{"formula": "Sc2CaS4", "sg": "Fd-3m", "xc": "r2SCAN meta-GGA", "volume [Å^3/atom]": 23.9, "lab value": "Sc2CaS4 (Pnma): volume 20.63 Å³/atom (diffraction)"}
{"formula": "Pd2Sr3As3", "sg": "Cmcm", "xc": "r2SCAN meta-GGA", "E_f [eV/atom]": -1.11}
{"formula": "1T-NiLi2O2", "case": "face: (0 0 1)", "xc": "a learned potential, on slabs that it relaxed and DFT didn't", "⟨γ⟩_Wulff (MLIP-relaxed slabs, not DFT-relaxed) [J/m^2]": 0.81, "fractional contribution of the dominant facet family to the Wulff surface area, using MLFF-relaxed rather than DFT-relaxed slabs [%]": 60, "Wulff shape flatness (MLIP-relaxed slabs, no DFT relaxation)": 1.74, "equilibrium morphology elongation (slabs optimised with an ML potential, not with DFT)": 1, "Wulff shape sphericity (MLIP-relaxed slabs, no DFT relaxation)": 0.81, "area fraction of {001} facets in the Wulff shape (MLIP-relaxed slabs, no DFT relaxation) [%]": 38}
{"formula": "Li2TeO4", "sg": "P-1", "xc": "r2SCAN meta-GGA", "D_calc [g/cm^3]": 4.52, "energy above the lowest-energy combination of other phases [meV/atom]": 8, "lab value": "Li2TeO4 (tetragonal, distorted inverse spinel, P4122): density 4.48 g/cm³ (measured density)"}
{"formula": "Cu3NdBa2O6", "sg": "P4/mmm", "case": "native oxygen interstitial", "xc": "r2SCAN meta-GGA", "remark": "4f moments left out", "O binding energy (one added atom) [eV]": 1.16, "change in cell volume induced by one extra oxygen atom [Å3]": 0.3, "net cell magnetic moment change ΔM for one added O atom [μ_B]": 0.00, "magnitude of the relaxation volume of a single O interstitial [Å3]": 0.3}
{"formula": "TlHf", "sg": "P-3m1", "xc": "r2SCAN meta-GGA", "net spin moment [Bohr magnetons per atom]": 0.00}
{"formula": "copper containing trace cadmium at 470 °C under an applied −0.8 GPa", "xc": "VASP (PBE)", "remark": "positive pressure is hydrostatic tension", "E_bind(sol–vac) [eV]": 0.221, "exchange barrier [eV]": 0.396, "solute relaxation volume (ΔV_rel) [Å3]": 9.29, "log10 of the solute diffusion coefficient in cm²/s": -13.50}
{"formula": "Cu2HfBr6", "sg": "R-3", "xc": "r²SCAN+D4", "E_f [eV/atom]": -1.00}
{"formula": "Sn2Hf2N", "sg": "P-3m1", "xc": "r2SCAN meta-GGA", "net spin moment [Bohr magnetons per atom]": 0.00}
{"formula": "InThPo", "sg": "Pnma", "xc": "r2SCAN meta-GGA", "theoretical band gap [eV]": 0.00}
{"formula": "CaNiH3", "sg": "Pm-3m", "xc": "r²SCAN+rVV10", "volume [Å^3/atom]": 8.5, "lab value": "volume 8.96 Å³/atom (diffraction)"}
{"formula": "AgCaSb", "sg": "P4/nmm", "xc": "r²SCAN+rVV10", "theoretical band gap [eV]": 0.00}
{"formula": "HfO2: monoclinic HfO2 with 1 C and 4 H added, in charge state +2, structure 07bc7d", "xc": "Our DFT code (PBEsol)", "E − E_start [eV]": -0.64}
{"formula": "CdI2-type MgI2", "xc": "DD-RSH-CAM", "theoretical DD-RSH-CAM band gap [eV]": 5.30}
{"formula": "(001)-oriented La2C2Te surface", "sg": "Cmcm", "xc": "r²SCAN+rVV10", "vacuum work function [eV]": 4.99}
{"formula": "Y2O2Te", "sg": "I4/mmm", "xc": "r²SCAN+rVV10", "volume [Å^3/atom]": 18.9}
{"formula": "MgAl2As2", "sg": "R-3m", "xc": "r2SCAN meta-GGA", "E_f [eV/atom]": -0.47}
{"formula": "calcite-type GaBO3", "case": "silicon substitutional on gallium", "xc": "the study of a defect (r²SCAN, against HSE06's band edges, with one trapped carrier's self-interaction removed)", "defect formation enthalpy at mid-gap E_F under the growth conditions most favourable to the defect [eV]": 0.67}
{"formula": "PdSr6Rb2", "sg": "P-3m1", "xc": "r²SCAN+rVV10", "E_f [eV/atom]": -0.10}
{"formula": "RhH3F6", "sg": "R-3", "xc": "r²SCAN+rVV10", "volume [Å^3/atom]": 10.6}
{"formula": "K4Au7Ge2", "sg": "R-3m", "xc": "DFT (PBE)", "volume [Å^3/atom]": 27.5, "lab value": "volume 25.47 Å³/atom (diffraction)"}
{"formula": "AlLi3S3", "sg": "C2/c", "xc": "HSE06 hybrid DFT", "theoretical band gap [eV]": 5.22}
{"formula": "BiPtSb", "sg": "Pca21", "xc": "r²SCAN+rVV10", "volume [Å^3/atom]": 24.1}
{"formula": "defect pyrochlore AgSbO3", "xc": "r2SCAN meta-GGA", "E_f [eV/atom]": -1.15}
{"formula": "PdSiI4", "sg": "I-4", "xc": "r²SCAN+rVV10", "E_f [eV/atom]": -0.12}
{"formula": "Ni3ZnC", "sg": "Pm-3m", "case": "(100) surface", "xc": "r2SCAN meta-GGA", "r2SCAN-calculated energy of nondissociative adsorption of H2 [eV]": -0.68}
{"formula": "PtLi2As", "sg": "F-43m", "xc": "r²SCAN+rVV10", "energy above the lowest-energy combination of other phases [meV/atom]": 44, "density of states at the Fermi level [per eV per atom]": 0.32}
{"formula": "Al3Mo4Tb2C3", "sg": "C2/m", "xc": "a learned potential, on slabs that it relaxed and DFT didn't", "⟨γ⟩_Wulff (MLIP-relaxed slabs, not DFT-relaxed) [J/m^2]": 2.28, "fractional contribution of the dominant facet family to the Wulff surface area, using MLFF-relaxed rather than DFT-relaxed slabs [%]": 31, "Wulff shape flatness (MLIP-relaxed slabs, no DFT relaxation)": 1.06, "equilibrium morphology elongation (slabs optimised with an ML potential, not with DFT)": 1.01, "Wulff shape sphericity (MLIP-relaxed slabs, no DFT relaxation)": 0.94}
{"formula": "AlB2-type PuB2", "xc": "DFT (PBE)", "E_f [eV/atom]": -0.43}
{"formula": "Rh2GeSi", "sg": "P21/m", "xc": "r2SCAN meta-GGA", "net spin moment [Bohr magnetons per atom]": 0.00}
{"formula": "cation-first junction between InP and underlying GaIn3As4 held at −1.7% strain", "xc": "HSE06 with PBE spin-orbit shift and PBE potential alignment", "remark": "positive if it keeps its carrier in the second material", "valence-band lineup [eV]": 0.444, "conduction-band discontinuity ΔE_C [eV]": 0.482}
{"formula": "Mg6Cd2Sn", "sg": "P-62m", "xc": "r2SCAN meta-GGA", "E_f [eV/atom]": -0.10}